La2CrRuO6 (P21/c) was studied in r2SCAN, where its maximum magnetic moment on an individual atom equals 2.33 μB, its saturation magnetic polarisation J_s equals 0.19 T and its energetic preference for ferromagnetism over the lowest-lying alternative ordering equals -27.4 meV per magnetic atom.
Within r2SCAN, Pb3Ru3O10 (P23) is found to have a maximum magnetic moment on an individual atom of 1.29 μB, a saturation magnetic polarisation J_s of 0.03 T, a magnitude of the spin polarisation P at the Fermi energy of 94 % and an energetic preference for ferromagnetism over the lowest-lying alternative ordering of -122 meV per magnetic atom.
Within r2SCAN, Mn2Fe3Ge3 (P63/mmc) (remark: the magnetic order is undecided) is found to have a maximum magnetic moment on an individual atom of 3.46 μB, a saturation magnetic polarisation J_s of 1.47 T, a magnitude of the spin polarisation P at the Fermi energy of 43 % and an energetic preference for ferromagnetism over the lowest-lying alternative ordering of 0.0 meV per magnetic atom.
Within r2SCAN+U, BiMnO(PO4) (P21/c) is found to have a maximum magnetic moment on an individual atom of 4.21 μB, a saturation magnetic polarisation J_s of 0.00 T and an energetic preference for ferromagnetism over the lowest-lying alternative ordering of -2 meV per magnetic atom.
Within r2SCAN+U, Mn2ScSbO6 (C2/c) is found to have a maximum magnetic moment on an individual atom of 4.15 μB, a saturation magnetic polarisation J_s of 0.00 T and an energetic preference for ferromagnetism over the lowest-lying alternative ordering of -18 meV per magnetic atom. Measurements on Mn2ScSbO6 (R3) find an ordered moment of 4.62 μB (for Mn, 4 K, neutron powder diffraction).
LiMnSe2 (P-3m1) was studied in r2SCAN (remark: the magnetic order is undecided), where its maximum magnetic moment on an individual atom equals 3.97 μB, its saturation magnetic polarisation J_s equals 0.61 T, its magnitude of the spin polarisation P at the Fermi energy equals 100 % and its energetic preference for ferromagnetism over the lowest-lying alternative ordering equals 0.0 meV per magnetic atom.
Ni4Pt5 (I4/mmm) was studied in r2SCAN, where its maximum magnetic moment on an individual atom equals 0.99 μB, its saturation magnetic polarisation J_s equals 0.53 T, its magnitude of the spin polarisation P at the Fermi energy equals 72 % and its energetic preference for ferromagnetism over the lowest-lying alternative ordering equals 58 meV per magnetic atom.
Zr8OsW15O64 (R3) was studied in r2SCAN (remark: the magnetic order is undecided), where its maximum magnetic moment on an individual atom equals 0.59 μB and its saturation magnetic polarisation J_s equals 0.01 T.
Within HSEsol, GdGe26Si26Bi (R3m) (remark: the magnetic order is undecided) is found to have a maximum magnetic moment on an individual atom of 7.01 μB and a saturation magnetic polarisation J_s of 0.07 T.
Within r2SCAN, NaTcO3 (Pnma) is found to have a maximum magnetic moment on an individual atom of 0.74 μB, a saturation magnetic polarisation J_s of 0.00 T, a magnitude of the spin polarisation P at the Fermi energy of 0.00 % and an energetic preference for ferromagnetism over the lowest-lying alternative ordering of -53 meV per magnetic atom.
Within r2SCAN, MnPd5Cd4 (P4/mmm) is found to have a maximum magnetic moment on an individual atom of 4.17 μB, a saturation magnetic polarisation J_s of 0.00 T, a magnitude of the spin polarisation P at the Fermi energy of 0.00 % and an energetic preference for ferromagnetism over the lowest-lying alternative ordering of -82 meV per magnetic atom.
CsBa7Cu4(AsO4)7(SO4) (Pm) was studied in r2SCAN+U, where its maximum magnetic moment on an individual atom equals 0.70 μB, its saturation magnetic polarisation J_s equals 0.00 T and its energetic preference for ferromagnetism over the lowest-lying alternative ordering equals -9.8 meV per magnetic atom.
Ba2Ti3VAs4O2 (Cmmm) was studied in r2SCAN, where its maximum magnetic moment on an individual atom equals 1.73 μB, its saturation magnetic polarisation J_s equals 0.00 T, its magnitude of the spin polarisation P at the Fermi energy equals 0.00 % and its energetic preference for ferromagnetism over the lowest-lying alternative ordering equals -79 meV per magnetic atom.
KSr3Ge2Ta2O12 (Pn-3m) was studied in r2SCAN (remark: the magnetic order is undecided), where its maximum magnetic moment on an individual atom equals 0.20 μB, its saturation magnetic polarisation J_s equals 0.05 T, its magnitude of the spin polarisation P at the Fermi energy equals 97 % and its energetic preference for ferromagnetism over the lowest-lying alternative ordering equals 3 meV per magnetic atom.
Rb7Ce3EuGdS12 (P2) was studied in r2SCAN+rVV10 (remark: the magnetic order is undecided), where its maximum magnetic moment on an individual atom equals 6.97 μB, its saturation magnetic polarisation J_s equals 0.23 T, its magnitude of the spin polarisation P at the Fermi energy equals 100 % and its energetic preference for ferromagnetism over the lowest-lying alternative ordering equals 0.0 meV per magnetic atom.
Within r2SCAN, PbCl2-type europium difluoride (remark: the magnetic order is undecided) is found to have a maximum magnetic moment on an individual atom of 6.74 μB, a saturation magnetic polarisation J_s of 1.85 T and an energetic preference for ferromagnetism over the lowest-lying alternative ordering of 0.0 meV per magnetic atom.
MgMn4Sc3Ti4O16 (P2/m) was studied in r2SCAN, where its maximum magnetic moment on an individual atom equals 3.96 μB, its saturation magnetic polarisation J_s equals 0.00 T, its magnitude of the spin polarisation P at the Fermi energy equals 0.00 % and its energetic preference for ferromagnetism over the lowest-lying alternative ordering equals -33.9 meV per magnetic atom.
Within r2SCAN, FeSi22O44(PO4) (P1) (remark: the magnetic order is undecided) is found to have a maximum magnetic moment on an individual atom of 3.73 μB.
Mn2Ir3Ge2 (Immm) was studied in r2SCAN, where its maximum magnetic moment on an individual atom equals 3.71 μB, its saturation magnetic polarisation J_s equals 0.00 T, its magnitude of the spin polarisation P at the Fermi energy equals 0.00 % and its energetic preference for ferromagnetism over the lowest-lying alternative ordering equals -196.6 meV per magnetic atom.
La8In (I4/mmm) was studied in r2SCAN, where its maximum magnetic moment on an individual atom equals 0.39 μB, its saturation magnetic polarisation J_s equals 0.01 T, its magnitude of the spin polarisation P at the Fermi energy equals 14 % and its energetic preference for ferromagnetism over the lowest-lying alternative ordering equals -22 meV per magnetic atom.
Within r2SCAN, La4CrTiRu2O12 (P21/c) (remark: the magnetic order is undecided) is found to have a maximum magnetic moment on an individual atom of 2.31 μB, a saturation magnetic polarisation J_s of 0.00 T and an energetic preference for ferromagnetism over the lowest-lying alternative ordering of -11.6 meV per magnetic atom.
Ra4Nb6O13 (I4mm) was studied in r2SCAN (remark: the magnetic order is undecided), where its maximum magnetic moment on an individual atom equals 0.24 μB, its saturation magnetic polarisation J_s equals 0.03 T and its magnitude of the spin polarisation P at the Fermi energy equals 20 %.
Within r2SCAN+rVV10, Ce4Si3 (I-43d) (remark: the magnetic order is undecided) is found to have a maximum magnetic moment on an individual atom of 0.92 μB, a saturation magnetic polarisation J_s of 0.25 T, a magnitude of the spin polarisation P at the Fermi energy of 98 % and an energetic preference for ferromagnetism over the lowest-lying alternative ordering of 4 meV per magnetic atom.
Within r2SCAN+U, LiCoV4O8 (Imm2) is found to have a maximum magnetic moment on an individual atom of 2.47 μB, a saturation magnetic polarisation J_s of 0.32 T and an energetic preference for ferromagnetism over the lowest-lying alternative ordering of -30 meV per magnetic atom.